formula, symmetry, system, theory, remark, result, measured
C40 VSi₂, -, "(0001) surface plane, t_film = 6.4 Å", LDA, -, magnetic moment 0.10 μ_B/atom, -
zinc-blende ZnTe, -, "(110) surface plane, t_film = 8.5 Å", PBE, -, electron affinity χ 2.67 eV, "ZnTe (zincblende, F-43m): electron affinity = 3.53 eV"
tetragonal ordered Ba₀.₅Sr₀.₅TiO₃, "I4mm, no. 107", "As incorporated on the O sublattice (AsO) (5-fold site), 4.17% As-doped", PBE, -, total spin moment per cell 1 μB; maximum spin magnetic moment on a single atom 0.323 μB, -
orthorhombic HfB₂, "Cmmm, no. 65", -, r²SCAN, -, D(E) averaged from about 0.4 eV below to about 0.4 eV above E_F 0.089 states/eV per atom, -
trigonal GaP, "P3m1, no. 156", "Pb incorporated on the Ga sublattice (PbGa), sublattice concentration 1/18", LDA, -, calculated largest spacing between adjacent energy levels near the Fermi level 0.490 eV; calculated energy gap between occupied and unoccupied states 0.000 eV, "undoped GaP (zincblende, F-43m): band gap = 2.27 eV (300 K, indirect)"
monoclinic PtPd₂Hg, "C2/m, no. 12", "(010) surface plane, t_film = 4.4 Å", PBE, -, electron work function 4.79 eV, -
trigonal TaWS₂Se₂, "P3m1, no. 156", "neutral Se-site vacancy (VSe) (next to 3 W), supercell size: 24 atoms, reference: pure elements", PET-OMat-S (machine-learned potential), doubtful: it includes the strain energy of another functional's geometry, formation energy E_f 3.02 eV, -
cubic ZnIn2S4, Fd-3m, -, rSCAN, doubtful: it includes the strain energy of another functional's geometry, formation energy -0.84 eV per atom, -
tetragonal Na₂Au, "I4/mcm, no. 140", "(100) surface plane, t_film = 7.4 Å", PBE, -, calculated bandgap energy 0.00 eV, -
monoclinic As₂Te₃, "C2/m, no. 12", -, PBE+D3(BJ), -, unit-cell parameter a 14.16 Å; cell parameter along the b axis 4.027 Å; c-axis lattice parameter 9.741 Å, "a = 14.337, b = 4.015, c = 9.887 Å (powder diffraction, on the paper's own axes)"
MgCd2Te3, P3m1, "(11-20) surface, 9.3 Å film", r2SCAN+D4, -, calculated bandgap energy 2.12 eV, -
pyrochlore-type La₂Zr₂O₇, -, -, PBE, doubtful, hole effective mass (harmonic mean over directions) 0.818 m0, -
Ta3MoWC5, Imm2, -, r²SCAN, -, D(E) averaged from about 0.4 eV below to about 0.4 eV above E_F 0.405 states/eV per atom, -
MgZnAl4O8, I-4m2, "Pb substituting for Al, 1 in 8", PBE, -, unit-cell parameter a 5.918 Å; c-axis lattice parameter 8.327 Å; mean dopant-site bond length (CN = 6) 2.275 Å; volumetric strain based on volume per atom 6.833 %, -
FePtAs, P-62m, -, r²SCAN, -, magnetic moment 1.04 μ_B/atom, -
monoclinic ordered HfSe₁.₅Te₀.₅, "P2₁/m, no. 11", "neutral Se-site vacancy (VSe) (site 1 of 3), 24 atoms per supercell", PBE, "doubtful: the moment doesn't fit the electron count, so bands are partly filled on this k-mesh", total spin moment per cell 1.692 μB; maximum spin magnetic moment on a single atom 0.545 μB, -
Ga5AlN5P, P3m1, -, PBEsol+D3(BJ), -, D(E) averaged from about 0.4 eV below to about 0.4 eV above E_F 0.056 states/eV per atom, -
InAlN2, P3m1, "(11-20) surface, 8.3 Å film", HSE06@PBE, -, ionization potential 6.12 eV, -
tetragonal Pt₆GaSn, "P4/mmm, no. 123", "neutral Sn-site vacancy (VSn), 32 atoms per supercell", PBEsol, -, D(E) averaged from about 0.4 eV below to about 0.4 eV above E_F 0.624 states/eV per atom, -
Mo3ReS4Se4, Pm, "Br substituting for S (site 2 of 4), 25% Br", LDA, -, D(E) averaged from about 0.4 eV below to about 0.4 eV above E_F 0.206 states/eV per atom, -
wurtzite CdTe, -, "(101̄0) surface plane, t_film = 4.0 Å", PBEsol, -, surface formation energy 0.22 J m⁻², -
monoclinic TiSnSe₄, "C2/m, no. 12", -, MACE-MPA-0 (machine-learned potential), doubtful: it includes the strain energy of another functional's geometry, formation energy -0.67 eV per atom, -
monoclinic Ta₂PdSe₆, "C2/m, no. 12", "ultrathin sheet, 1-layer slab", PBE+D3(BJ), -, density of states at the Fermi level 0.184 states/eV per atom, -
BiSc₃Se₂Te₄, -, ultrathin sheet, PBE, -, ⟨d_NN⟩ 2.841 Å; z_max − z_min of the atomic positions 6.925 Å; unit-cell parameter a 4.088 Å; cell parameter along the b axis 7.190 Å; average distance between Sc and its 6 nearest neighbours 2.879 Å, -
monoclinic ordered Ge₀.₅Si₀.₅O₂, "P2₁/c, no. 14", -, MACE-MPA-0 (machine-learned potential), -, formation energy -2.27 eV per atom, -
rhombohedral AgCu₃O₂, "R3̄m, no. 166", -, PBE, -, formation energy -0.35 eV per atom, -
InGaSSe, R3m, "sheet, 1 layer", PBE+D3(BJ), -, ⟨d_NN⟩ 2.514 Å; z_max − z_min of the atomic positions 5.051 Å; unit-cell parameter a 3.799 Å, -
rhombohedral AgCrTe₂, "R3m, no. 160", "(112̄0) surface plane, t_film = 8.2 Å", PBE, -, surface formation energy 0.33 J m⁻², -
monoclinic ordered Ga₀.₂₅Al₀.₇₅As, "C2/m, no. 12", "Se incorporated on the As sublattice (SeAs) (next to 3 Al and 3 Ga), -1.2% equibiaxial strain parallel to (112̄0), Se doping level 6.25%", LDA, -, D(E) averaged from about 0.4 eV below to about 0.4 eV above E_F 0.266 states/eV per atom, -
WMoTe4, P-6m2, "Se substituting for Te (next to 3 W), 1 in 16", rVV10, -, unit-cell parameter a 3.581 Å; c-axis lattice parameter 14.21 Å; mean dopant-site bond length (CN = 3) 2.591 Å; volumetric strain based on volume per atom -1.120 %, -
rhombohedral ZrTiNO, "R3m, no. 160", -, SevenNet-0 (machine-learned potential), -, formation energy -2.03 eV per atom, -
monoclinic ordered Sb₂Te₂.₅Se₀.₅, "Cm, no. 8", -, LDA, doubtful: it includes the strain energy of another functional's geometry, formation energy -0.14 eV per atom, -